Computed values

Formula, Symmetry, Functional, Result, measured
Ge2PTi3Zr3, P-62m, PBEsol, elastic tensor component C33 216.5 GPa; elastic tensor component C44 111.1 GPa; isotropic Poisson ratio (VRH) 0.244; polycrystalline longitudinal sound velocity 6.522 km/s; shear sound speed (polycrystalline) 3.795 km/s; elastic Debye temperature θD 486.9 K, -
CsLiS, R-3m, PBEsol, elastic tensor component C33 4.46 GPa; elastic tensor component C44 1.80 GPa; isotropic Poisson ratio (VRH) 0.221; polycrystalline longitudinal sound velocity 1.872 km/s; shear sound speed (polycrystalline) 1.120 km/s; elastic Debye temperature θD 118.4 K, -
Zr2TiNbN4 (zirconium titanium niobium nitride), I4/mmm, PBEsol, elastic tensor component C33 625.7 GPa; elastic tensor component C44 125.8 GPa; isotropic Poisson ratio (VRH) 0.257; polycrystalline longitudinal sound velocity 8.422 km/s; shear sound speed (polycrystalline) 4.816 km/s; elastic Debye temperature θD 718.4 K, -
MgS (magnesium sulfide), R3m, PBEsol, elastic tensor component C33 85.22 GPa; elastic tensor component C44 16.88 GPa; isotropic Poisson ratio (VRH) 0.360; polycrystalline longitudinal sound velocity 6.301 km/s; shear sound speed (polycrystalline) 2.950 km/s; elastic Debye temperature θD 350.1 K, -
chalcopyrite MgN2Si, I-42d, PBEsol, elastic tensor component C33 195.1 GPa; elastic tensor component C44 169.3 GPa; isotropic Poisson ratio (VRH) 0.273; polycrystalline longitudinal sound velocity 9.912 km/s; shear sound speed (polycrystalline) 5.541 km/s; elastic Debye temperature θD 835.7 K, "MgN2Si (Pna21): Poisson's ratio = 0.246 (powder), longitudinal speed of sound = 10.33 km/s (polycrystal), transverse speed of sound = 5.99 km/s (polycrystal), Debye temperature = 900 K (polycrystal, from elastic constants)"
SrTiPt, P4/nmm, PBEsol, elastic tensor component C33 54.29 GPa; elastic tensor component C44 25.09 GPa; free-carrier plasma energy averaged over all directions 3.369 eV; Drude ħω_p (ab-plane component) 4.002 eV; c-axis Drude plasma frequency 1.423 eV; directionally averaged resistivity–mean free path product 15.82 10⁻¹⁶ Ω m², -
CaLaPd2Sb2 (calcium lanthanum palladium antimonide), P-3m1, PBEsol, elastic tensor component C33 48.32 GPa; elastic tensor component C44 34.22 GPa; isotropic Poisson ratio (VRH) 0.318; polycrystalline longitudinal sound velocity 3.717 km/s; shear sound speed (polycrystalline) 1.922 km/s; elastic Debye temperature θD 222.2 K, -
Th3As4, R-3m, PBEsol, elastic tensor component C33 74.95 GPa; elastic tensor component C44 44.81 GPa; isotropic Poisson ratio (VRH) 0.396; polycrystalline longitudinal sound velocity 3.388 km/s; shear sound speed (polycrystalline) 1.407 km/s; elastic Debye temperature θD 159.6 K, -